Computed values

GGA-PBE gives B₂C₃Hf₂Ti₃ (Cm, #8) a formation energy from the elements of -0.65 eV/atom. SevenNet-l3i5 (machine-learned potential) predicts that GeSi (P3m1, #156) has a formation energy from the elements of 0.01 eV/atom. GGA-PBEsol gives O₄TiZr (R3̄m, #166) a formation energy from the elements of -3.20 eV/atom. Experiment gives O4TiZr (alloy, Pbcn) a formation enthalpy of -2024 kJ/mol (298.15 K, oxide-melt solution calorimetry). PET-OMat-S (machine-learned potential) predicts that N₃NbTa₂ (P6̄, #174) has a formation energy from the elements of -1.14 eV/atom.